Computed values

tetragonal SnO, free-standing 2D crystal, 3 layers / PBE+D3(BJ) / cleavage energy: 0.57 J m-2
Zn$_3$SSe$_2$ (10$\bar{1}$0) in P6$_3$mc, 6.9 Å film / PBE / ionization potential: 5.72 eV
Ca$_2$NH (10$\bar{1}$0) in P$\bar{3}$m1, 12.0 Å film / HSE06@PBE / theoretical smallest direct gap: 1.577 eV
CsCl-type RuAl / PBE / volume: 13.5 Å³/atom; vs lab value: volume = 13.39 Å³/atom (diffraction)
orthorhombic Cu₃SmBa₂O₇, Li on the Cu site (5-fold site), doped with 16.7% lithium / PBEsol / mean density of states in a window of roughly ±0.4 eV centred on E$_F$: 0.640 states/eV per atom / spin polarization around the Fermi energy: 54.65 % / total spin magnetic moment of the cell: 9.292 μB / largest local magnetic moment (spin contribution): 4.854 μB
Mg$_2$In in P$\bar{6}$2m / PBEsol / mean density of states in a window of roughly ±0.4 eV centred on E$_F$: 0.382 states/eV per atom
ordered In$_{0.6}$Al$_{0.4}$P$_{0.8}$Sb$_{0.2}$ (010) in Cm, 4.1 Å film / SCAN / electron affinity: 3.81 eV
ordered Sc$_{0.875}$Al$_{0.125}$N in C2/m / HSE06+D3(BJ) / theoretical widest gap in the density of states around E$_F$: 1.083 eV / theoretical HOMO-LUMO gap: 1.083 eV
β-NiAl (110), 8.0 Å film / LDA (remark: doubtful: the k-mesh, or the interpolation on it, may be too coarse) / mean density of states in a window of roughly ±0.2 eV centred on E$_F$: 0.509 states/eV per atom
Bi2SeSI2 in Pmc21 / PBEsol / average electron effective mass: 0.29 m_0
BaSnS2 in P21/c, (010) surface, 6.2 Å film / HSE06@PBE / theoretical smallest direct gap: 2.853 eV; vs lab value: bulk BaSnS2 (monoclinic, P21/c): band gap = 2.4 eV
MoN in P63/mmc, Sn substituting for Mo (site 1 of 2), 1 in 16 / PBEsol / cell length a: 2.847 Å / c lattice constant: 11.35 Å / average bond length at the dopant site (6 nearest neighbors): 2.246 Å / atomic volume change ΔΩ/Ω$_0$: 1.668 %
ordered Ga$_{0.2}$Al$_{0.8}$P$_{0.6}$As$_{0.4}$ (11$\bar{2}$0) in R3m, 5.9 Å film / WC (remark: doubtful: it includes the strain energy of another functional's geometry) / surface formation energy: 0.96 J m-2
rock-salt NbC in Fm-3m, (001) surface, 9.0 Å film / SevenNet-l3i5 (machine-learned potential) / surface formation energy: 1.55 J m-2; vs lab value: NbC (Fm-3m): mean surface energy = 2.35 J/m²
PbGe in P3m1, Bi substituting for Pb (site 1 of 3), 1 in 12 / optB88-vdW / mean density of states in a window of roughly ±0.4 eV centred on E$_F$: 0.434 states/eV per atom
YAlO$_3$ in R32, Y$_{i}^{0}$, 40-atom cell / r2SCAN (remark: doubtful) / largest local magnetic moment (spin contribution): 0.132 μB
ferruccite (NaBF4) in Cmcm, (001) surface, 10.4 Å film / PBEsol (remark: doubtful: it includes the strain energy of another functional's geometry) / surface formation energy: 0.12 J m-2
alpha-WB (110), 6.7 Å film / r2SCAN / mean density of states in a window of roughly ±0.4 eV centred on E$_F$: 0.412 states/eV per atom
MnFe$_2$CoNi$_2$ in P2/m / PBE / net spin moment: 1.97 μB per atom
Cu$_3$TaSe$_4$ in P$\bar{4}$3m / PBEsol / theoretical band-gap energy: 1.55 eV; vs lab value: band gap = 2.43 eV (powder, optical absorption)
hcp Ni in P63/mmc, (10-10) surface, 6.4 Å film / r2SCAN+rVV10 (remark: doubtful: it includes the strain energy of another functional's geometry) / surface formation energy: 2.47 J m-2; vs lab value: Ni (Fm-3m): mean surface energy = 2.28 J/m² (solid-vapor surface)
monoclinic InSe, free-standing 2D crystal, 1 layer / PBE+D3(BJ) / heat of formation: -0.32 eV/atom
Cd$_2$HfGeO$_6$ in R3 / PBE / heat of formation: -1.95 eV/atom
ordered In$_{0.25}$Ga$_{0.75}$S, free-standing 2D crystal / r2SCAN / heat of formation: -0.75 eV/atom